{"formula": "Cu2MnP2", "sg": "P-4m2", "xc": "PBE", "average volume per atom [Å³ per atom]": 15.1}
{"formula": "In4Cd5Ag2Se12", "sg": "P2_1", "xc": "r²SCAN+rVV10", "average volume per atom [Å³ per atom]": 28.8}
{"formula": "Ca5Ti2As6", "sg": "Pbam", "xc": "r2SCAN", "average volume per atom [Å³ per atom]": 25.0}
{"formula": "Y3Tc3Ga8", "sg": "Immm", "xc": "r2SCAN", "average volume per atom [Å³ per atom]": 17.8}
{"formula": "Rh2MgPu", "sg": "Fm-3m", "xc": "r2SCAN", "average volume per atom [Å³ per atom]": 17.8}
{"formula": "CsLaTe2", "sg": "R-3m", "xc": "r²SCAN+rVV10", "average volume per atom [Å³ per atom]": 42.9}
{"formula": "SnAsI", "sg": "P3m1", "xc": "r²SCAN+rVV10", "average volume per atom [Å³ per atom]": 34.1}
{"formula": "Ti3CaN4", "sg": "C2/m", "xc": "r2SCAN", "average volume per atom [Å³ per atom]": 10.4}
{"formula": "CdHgPt", "sg": "Pmmm", "xc": "r2SCAN", "average volume per atom [Å³ per atom]": 22.0}
{"formula": "full-Heusler BiPd2Y", "xc": "r2SCAN", "average volume per atom [Å³ per atom]": 20.5}
{"formula": "CuPd2Fe", "sg": "I4/mmm", "xc": "PBE", "average volume per atom [Å³ per atom]": 13.8}
{"formula": "Sr3(BO3)2", "sg": "R-3c", "observed": "volume 13.48 Å³/atom (diffraction)", "xc": "r²SCAN+rVV10", "average volume per atom [Å³ per atom]": 13.2}
{"formula": "Zn2Si2As3P", "sg": "Fmm2", "xc": "r²SCAN+D4", "average volume per atom [Å³ per atom]": 20.5}
{"formula": "Rh3H8", "sg": "Pm-3m", "xc": "r2SCAN", "average volume per atom [Å³ per atom]": 6.7}
{"formula": "ZrHoN2", "sg": "R-3m", "xc": "r2SCAN", "average volume per atom [Å³ per atom]": 13.0}
{"formula": "RhSrGe3", "sg": "I4mm", "xc": "r2SCAN", "average volume per atom [Å³ per atom]": 20.1}